DFT results

Cd1 S3 Zn2 [Imm2, #44], +0.5% equibiaxial strain in (100) by HSE06@PBE → calculated minimum direct energy gap 2.509 eV
Lu1 S4 V1 [I4<sub>1</sub>/amd, #141], -1% uniaxial deformation along [110] by DFT-r2SCAN → calculated minimum direct energy gap 0.919 eV
beta-gallia, -1.5% equibiaxial strain in (010) by DFT-PBEsol → maximum first-shell Ga–neighbour separation r<sub>max</sub> 2.076 Å, strain along the (010) plane normal 0.948 %
Ca1 P2 Zn2 [P-3m1, #164], -2% uniaxial deformation along [0001] by DFT-PBEsol → lowest zone-centre optic mode frequency (negative when imaginary) 93.22 cm⁻¹
PbSO4, sheet by GLLB-SC → calculated energy band gap 7.23 eV
BiSbSTe2 [Pm], +2.25% biaxial strain in the (001) plane, other dimensions held by B3LYP → calculated minimum direct energy gap 1.202 eV
ordered Bi<sub>2</sub>Se<sub>0.75</sub>Te<sub>0.25</sub> [P3m1, #156] by r2SCAN+D3(BJ) → average volume per atom 31.8 Å3/atom
Bi2 Cu4 Na1 [R-3m, #166] by MACE-MPA-0 (machine-learned potential) (remark: doubtful: it relaxed to a cell whose proportions differ from the given one's by over 8%) → second-order elastic constant C<sub>44</sub> 5.50 GPa, polycrystalline Poisson's ratio ν (Hill average) 0.408, polycrystalline longitudinal sound velocity 2.391 km s⁻¹, transverse sound velocity v<sub>t</sub> of the polycrystalline aggregate 0.943 km s⁻¹, Debye temperature (elastic) 114.3 K
Co1 O1 Pd1 S1 [R3m, #160], +1.2% uniaxial deformation along [0001] by AM05 (remark: doubtful) → density of states within about 0.2 eV of the Fermi energy 0.502 states/eV per atom
K2PtCl6-type rubidium hexachlorohafnate by MACE-MPA-0 (machine-learned potential) → average volume per atom 31.8 Å3/atom
Al1 B7 N8 [Cmm2, #35], -2% uniaxial deformation along [001] by PBE+D3(BJ) → electron effective mass 0.74 m_e
purple gold (AuAl<sub>2</sub>) by DFT-PBEsol → average volume per atom 18.0 Å3/atom; vs experiment: volume = 18.00 Å³/atom (diffraction)
Pt2Al [P63/mmc] by EAM (force field) (remark: doubtful: it relaxed to a cell whose proportions differ from the given one's by over 8%; without LO-TO splitting) → maximum zone-center phonon frequency (no LO-TO splitting) 258 cm⁻¹
Hf1 N3 Ti2 [P-3m1, #164], -0.5% uniaxial deformation along [0001] by DFT-PBEsol → density of states within about 0.2 eV of the Fermi energy 0.345 states/eV per atom, strain-induced change in total energy 0.305 meV atom⁻¹, uniaxial normal stress (compression negative) -1.892 GPa
ordered Sn<sub>0.5</sub>Ge<sub>0.5</sub> [P6<sub>3</sub>mc, #186] by DFT-r2SCAN → bulk modulus K 56 GPa
Ta3NbO10 [Pm], -3.6% biaxial strain in the (001) plane by DFT-PBEsol → calculated energy band gap 2.21 eV